Computed values

Cu2Al (I4/mmm), on the lattice of Au2Al
functional: HSE06
average DOS within approximately ±0.2 eV of the Fermi level: 0.253 states/eV per atom
⟨v_F⟩: 11.58 10⁵ m/s

PbSi7C8 (P-4m2, No. 115)
functional: DD-RSH-CAM
calculated minimum direct band gap: 1.747 eV

Ge3Si2C3 (Fmm2)
functional: PBEsol
E_f: 0.31 eV atom⁻¹

SnO2 (C2/m, No. 12)
functional: rigid-ion Morse (force field)
volume per atom: 13.9 Å^3/atom
observed: SnO2 (P42/mnm): volume = 11.92 Å³/atom (diffraction)

ordered Cd0.2Zn0.8Se (R3m, No. 160), under biaxial strain of -0.75% in the (0001) plane
functional: r²SCAN+D3(BJ)
elastic strain energy: 0.998 meV atom⁻¹
mean biaxial stress (tension positive): -0.922 GPa

Ta2P2TeSe (C2)
functional: TPSS
average DOS within approximately ±0.4 eV of the Fermi level: 0.418 states/eV per atom

wurtzite GaP (P63mc, No. 186), under biaxial strain of +1% in the (11-20) plane
functional: LDA
calculated energy band gap: 1.21 eV
observed: GaP (P63mc): band gap = 2.19 eV (nanostructure, film, 10 K, photoluminescence excitation)

Li6NO5I (F-43m, No. 216)
functional: PBEsol
lowest ω_opt(Γ) (< 0 if imaginary): 131.2 1/cm
⟨ε_∞⟩: 3.240
directionally averaged long-wavelength refractive index: 1.800
birefringence (n_e − n_o): 0.000

HfCrAg (P4/nmm, No. 129), at the lattice parameters of HfNbAg
functional: mBEEF
average DOS within approximately ±0.2 eV of the Fermi level: 0.809 states/eV per atom

GaB2N2P (I-4m2, No. 119), -1.5% biaxial strain in (110), no Poisson relaxation
functional: r2SCAN
calculated minimum direct band gap: 1.144 eV

Nb2PtS4Se2 (P3m1, No. 156)
functional: rev-vdW-DF2
remark: without LO-TO splitting
maximum zone-center phonon frequency (no LO-TO splitting): 373 1/cm

LuAuO2 (R-3m)
functional: N12
elastic tensor component C13: 101.8 GPa
elastic tensor component C33: 310.1 GPa
elastic tensor component C44: 12.46 GPa
ν (Hill average): 0.378

TiRu (P4/mmm, No. 123)
functional: SOGGA
E_f: -0.74 eV atom⁻¹
observed: TiRu (Pm-3m): formation enthalpy = -154 kJ/mol (by calorimetry)

SrNiCu2 (R-3m, No. 166)
functional: r2SCAN
resistivity–mean free path product in the basal plane: 11.27 10⁻¹⁶ Ω m²
out-of-plane (c-axis) ρλ product: 32.07 10⁻¹⁶ Ω m²

CoSc2 (I4/mcm)
functional: PBEsol
average DOS within approximately ±0.2 eV of the Fermi level: 1.240 states/eV per atom

CoNiCuAl2 (P3m1, No. 156)
functional: r²SCAN-L
E_f: -0.26 eV atom⁻¹